DFT results

## PuOI (space group P4/nmm)
rVV10 results
mean atomic volume: 24.9 Å³/atom
experiment: volume = 24.97 Å³/atom (diffraction)

## calcium vanadium oxide (Ca2VO4) (space group I-42d, No. 122), FM state
MS2 results
net magnetization: 0.14 μB per atom

## weberite-type La3NbO7 (space group Pnma, No. 62)
HSE06 hybrid DFT results
calculated E_gap: 4.48 eV
experiment: La3NbO7 (phase not stated): band gap = 3.9 eV (powder)

## Hf2TiGeO8 (space group Cmmm, No. 65)
r2SCAN meta-GGA results
electron effective mass: 1.12 mₑ

## B5AlN4P2 (space group R3, No. 146), +0.5% equibiaxial strain in (0001)
DFT (PBEsol) results
calculated E_gap: 2.26 eV

## TiAl7 intermetallic (space group Fm-3m, No. 225)
EAM (force field) results
Hill-averaged shear modulus GH: 44.30 GPa
Hill Young's modulus EH: 116.1 GPa
C11: 145.6 GPa
C12: 80.77 GPa
C44: 54.59 GPa
polycrystalline Poisson's ratio ν (Hill average): 0.311

## Sb3Ga3N5As (space group P3m1), +0.5% biaxial strain in the (0001) plane
r²SCAN+D3(BJ) results
DOS within ~0.4 eV of EF: 0.211 states/eV per atom
ΔE vs. the undeformed cell: 0.518 meV per atom
average in-plane stress (σxx + σyy)/2 (tensile > 0): 1.221 GPa

## Sr3LaTa2Fe2O12 (space group P1, No. 1), ↑↓↑↓ spin stacking of (001) planes
HSE06 hybrid DFT results
remark: doubtful: it includes the strain energy of another functional's geometry
ΔE relative to the FM-initialized calculation: 1.09 meV per Fe atom

## Mg4HgPbSe4Te2 (space group Cm, No. 8), -1.5% equibiaxial strain in (010)
HSE06 hybrid DFT results
longest Te–neighbour distance in the first coordination sphere: 3.131 angstrom
strain perpendicular to the (010) plane: 1.808 %

## CrRh4 intermetallic (space group I4/m, No. 87), -3% equibiaxial strain in (001)
PBEsol+SOC results
net magnetization: 0.30 μB per atom

## TaPtSe4 (space group P-3m1), P-3m1 order with 50% unlike pairs
LAK results
remark: doubtful: it includes the strain energy of another functional's geometry
E − E(P-3m1 order, 0% unlike pairs): 58.93 meV per atom

## Al6AsP5 (space group Cm), +2% uniaxial strain along [001], other dimensions held
r2SCAN meta-GGA results
mean NN distance: 2.387 angstrom
shortest As–neighbor distance in the first coordination shell: 2.444 angstrom
longest As–neighbour distance in the first coordination sphere: 2.464 angstrom

## WCo2 intermetallic (space group C2/m, No. 12)
MS1 results
DOS within ~0.2 eV of EF: 0.975 states/eV per atom

## Y3Ge7 (space group Cmmm), +3.6% biaxial strain in the (001) plane, other dimensions held
r2SCAN meta-GGA results
DOS within ~0.2 eV of EF: 0.399 states/eV per atom
ΔE vs. the undeformed cell: 27.06 meV per atom
average in-plane stress (σxx + σyy)/2 (tensile > 0): 5.494 GPa

## molybdenum niobium tin sulfide (Mo2NbSnS8) (space group Amm2, No. 38), under uniaxial strain of -0.8% in the [001] direction
rVV10 results
mean atomic volume: 20.4 Å³/atom

## cobalt aluminum germanide (Co4Al3Ge) (space group Pmmm, No. 47), ε = -3% along [001], all other strain components zero
DFT (PBEsol) results
net magnetization: 0.15 μB per atom